Calculated properties

Crystal	Space group	System	Theory	Remark	Result	experimental value
CoNbS<sub>4</sub>	-	nanosheet	GGA-PBEsol	-	work function 5.31 eV	-
MgSnO<sub>2</sub>	P4mm, tetragonal	-	SCAN	doubtful: it includes the strain energy of another functional's geometry	formation enthalpy -1.95 eV per atom	-
MgGeN<sub>2</sub>	R3m, rhombohedral	biaxially strained by +1% in the (0001) plane	LAK	-	theoretical bandgap 0.70 eV	MgGeN2 (Pna21): band gap 4.28 eV (film, optical transmittance)
Ru<sub>4</sub>PbSi<sub>3</sub>	R3, rhombohedral	-	r2SCAN+rVV10	-	formation enthalpy -0.23 eV per atom	-
rock-salt MnO	Fm-3m	-	GGA-PBEsol	not the ground state; without LO-TO splitting	top zone-centre optical mode 355 cm^-1	highest zone-centre phonon 293.6 cm⁻¹ (rhombohedrally distorted rock salt, type-II antiferromagnetic, single crystal, 4.3 K, inelastic neutron scattering)
BiAsN<sub>2</sub>F<sub>2</sub>	C2/c, monoclinic	-	PBE+D3(BJ)	doubtful: the k-points may have missed a band edge, or a crossing of bands	m<sub>h</sub>* (harmonic average over directions) 0.697 m_e	-
YGaAlN<sub>3</sub>	P3m1, trigonal	-	GGA-PBEsol	-	minimum optical phonon frequency ω<sub>min</sub> at the Γ point (imaginary modes negative) 63.32 cm^-1; average electronic part of the relative permittivity 6.619	-
HgZnSTe	R3m	-	GGA-PBE	-	formation enthalpy -0.30 eV per atom	-